Simulation summary

Na2Au in I4/mcm (wavelength: 633, thickness: 10) was studied in PBEsol, from the optical spectrum, where its Drude plasma frequency equals 5.86 eV.
Within optB86b-vdW, GeSe in Pmmn is found to have an average volume per atom of 23 Å³/atom. Experimentally, GeSe (Pnma) has a volume of 22.91 Å³/atom (diffraction).
Within r²SCAN, ThGeO4 in I41/a is found to have a mass density of 7.99 g/cm³, an energy above the convex hull of competing phases of -8 meV atom⁻¹ and a cohesion energy of 6.55 eV atom⁻¹. In experiments on ThGeO4 (I41/a), the density is 8.05 g/cm³ (scheelite (α), X-ray density).
Within r²SCAN, SnP in P-3m1 (no spin) is found to have an average volume per atom of 27 Å³/atom.
SrZn2O3 in Cmc21 was studied in PBEsol, for one domain at 0 K, where its absolute c-axis piezoelectric strain coefficient d33 equals 19.1 pC/N.
Ta9O21(PO4) in P4/n was studied in r²SCAN, where its average volume per atom equals 13 Å³/atom.
Within r²SCAN, ZnGeP2 in Pmc21 is found to have a hole effective mass in the heaviest direction of 1.10 m₀, an energy separation to the next band at the valence band maximum of 0.30 eV, a closest approach in energy of the next band to the lowest conduction band in the vicinity of the CBM of 0.05 eV, a minimum energy spacing between the highest and second-highest valence bands near the band edge of 0.22 eV, an energy separation between the CBM and the opposite-spin conduction band edge of 0.00 eV and a magnitude of the exchange splitting of the valence band edge of 0.00 eV. Measurements on ZnGeP2 (I-42d) find a hole mass of 0.5 m_e (260 to 430 K, transport).
Ca4Bi2Te3Br2 in P-3m1 was studied in HSE06 with spin-orbit coupling, where its Eg (HSE06+SOC) equals 0.35 eV and its topological gap (HSE06) equals 0.35 eV.
Within r2SCAN+rVV10, CdInGaTe4 in I-4 is found to have a formation energy per atom of -0.5 eV atom⁻¹.
Within r2SCAN+D4, Bi2TeO6 in Cmce is found to have a mass density of 8.91 g/cm³ and an energy above the convex hull of competing phases of 9 meV atom⁻¹.
defect chalcopyrite CdGa2Te4 was studied in r²SCAN, where its ion-clamped dielectric constant equals 8.70.
Rb2PtC2 in P-3m1 was studied in r²SCAN, where its net spin moment equals 0.0 Bohr magnetons per atom.